DFT results

## orthorhombic Al$_3$Ga$_3$NAs$_5$ (space group Pmm2, no. 25)
GGA-PBE results
lattice parameter along the a axis: 3.933 Å
cell length b: 3.933 Å
lattice parameter c: 16.52 Å
mass density: 4.410 g cm⁻³
average nearest-neighbor distance: 2.381 Å
d$_{min}$(Ga–first shell): 2.173 Å

## SiSn (space group Cm)
r²SCAN results
lattice parameter along the a axis: 13.87 Å
cell length b: 4.237 Å
lattice parameter c: 10.40 Å
mass density: 4.546 g cm⁻³
average nearest-neighbor distance: 2.504 Å
lattice parameter β (conventional cell): 118.7 deg

## orthorhombic TaTiC (space group Imma, no. 74), biaxial ε$_∥$ = +1.5%, (001) plane
GGA-PBEsol results
lattice parameter along the a axis: 6.229 Å
cell length b: 6.270 Å
lattice parameter c: 8.118 Å
mass density: 10.09 g cm⁻³
average nearest-neighbor distance: 2.103 Å
d$_{min}$(Ti–first shell): 2.100 Å

## orthorhombic Al$_2$CuRu (space group Amm2, no. 38)
GGA-PBEsol results
lattice parameter along the a axis: 3.027 Å
cell length b: 5.953 Å
lattice parameter c: 17.42 Å
mass density: 6.937 g cm⁻³
average nearest-neighbor distance: 2.543 Å
d$_{min}$(Cu–first shell): 2.575 Å

## orthorhombic BiMn$_2$Sb$_3$O$_8$ (space group Ama2, no. 40)
PBE+U results
lattice parameter along the a axis: 6.203 Å
cell length b: 12.51 Å
lattice parameter c: 12.58 Å

## orthorhombic SnSi$_3$C$_2$Ge$_2$ (space group Pmm2, no. 25)
r²SCAN results
lattice parameter along the a axis: 3.141 Å
cell length b: 7.821 Å
lattice parameter c: 5.404 Å
mass density: 4.657 g cm⁻³
average nearest-neighbor distance: 2.078 Å
d$_{min}$(Ge–first shell): 2.385 Å

## VSnO4 (space group Cmmm), at 3 GPa
GGA-PBEsol results
lattice parameter along the a axis: 6.468 Å
cell length b: 6.496 Å
lattice parameter c: 3.091 Å
mass density: 5.976 g cm⁻³
average nearest-neighbor distance: 1.939 Å
mean distance between the vanadium site and the 6 closest atoms: 1.935 Å

## rhombohedral Ir$_3$La (space group R-3m, no. 166), under 4 GPa pressure
r²SCAN results
lattice parameter along the a axis: 5.356 Å
lattice parameter c: 26.44 Å
mass density: 16.28 g cm⁻³
average nearest-neighbor distance: 2.739 Å
d$_{min}$(La–first shell): 3.093 Å
longest La bond length in the first coordination shell: 3.695 Å
measured: Ir3La (rhombohedral PuNi3 type, R-3m) at ambient pressure: a = 5.32, c = 26.34 Å (hexagonal setting, diffraction)

## MgZn2O3 (space group P3m1)
GGA-PBEsol results
lattice parameter along the a axis: 3.254 Å
lattice parameter c: 15.52 Å
mass density: 4.737 g cm⁻³
average nearest-neighbor distance: 1.973 Å
d$_{min}$(O–first shell): 1.961 Å
longest O bond length in the first coordination shell: 1.989 Å

## monoclinic CrF$_2$ (space group P2$_1$/c, no. 14), uniaxial [100] strain of +1.5%
r²SCAN results
lattice parameter along the a axis: 3.598 Å
cell length b: 4.656 Å
lattice parameter c: 5.529 Å
mass density: 3.830 g cm⁻³
average nearest-neighbor distance: 1.979 Å
d$_{min}$(F–first shell): 1.979 Å
measured: CrF2 (P21/c): a = 3.513, b = 4.713, c = 5.565 Å (293 K, powder XRD, on the paper's own axes); unstrained CrF2 (monoclinic, P21/c): density = 3.79 g/cm³

## olivine-type SnMg$_2$S$_4$, uniaxial [010] strain of +1.2%
GGA-PBE results
lattice parameter along the a axis: 13.04 Å
cell length b: 7.685 Å
lattice parameter c: 6.259 Å
mass density: 3.129 g cm⁻³
average nearest-neighbor distance: 2.457 Å
d$_{min}$(Sn–first shell): 2.390 Å
measured: SnMg2S4 (Pnma): a = 12.967, b = 7.511, c = 6.226 Å (single crystal, 296 K, single-crystal X-ray diffraction, on the paper's own axes); unstrained SnMg2S4 (orthorhombic, Pnma): density = 3.237 g/cm³ (single crystal, calculated from X-ray cell)

## ScAlN2 (space group P4/mmm)
GGA-PBEsol results
lattice parameter along the a axis: 3.034 Å
lattice parameter c: 4.311 Å
mass density: 4.183 g cm⁻³
average nearest-neighbor distance: 2.145 Å

## orthorhombic CuAgO (space group Cmme, no. 67)
GGA-PBEsol results
lattice parameter along the a axis: 5.932 Å
cell length b: 7.559 Å
lattice parameter c: 3.916 Å
mass density: 7.088 g cm⁻³
average nearest-neighbor distance: 1.907 Å

## orthorhombic Ag$_2$Mn$_3$TiO$_8$ (space group Cmc2$_1$, no. 36)
PBE+U results
lattice parameter along the a axis: 5.869 Å
cell length b: 11.62 Å
lattice parameter c: 9.994 Å

## rhombohedral Zn$_5$S$_3$Se$_2$ (space group R3m, no. 160), uniaxial [1-100] strain of -1.2%
DFT-LDA results
lattice parameter along the a axis: 3.795 Å
lattice parameter c: 47.11 Å
mass density: 4.883 g cm⁻³
average nearest-neighbor distance: 2.324 Å
d$_{min}$(Se–first shell): 2.373 Å
longest Se bond length in the first coordination shell: 2.413 Å

## tetragonal Au$_3$Se$_2$ (space group P-42$_1$m, no. 113)
GGA-PBEsol results
lattice parameter along the a axis: 6.726 Å
lattice parameter c: 4.819 Å
mass density: 11.41 g cm⁻³
average nearest-neighbor distance: 2.581 Å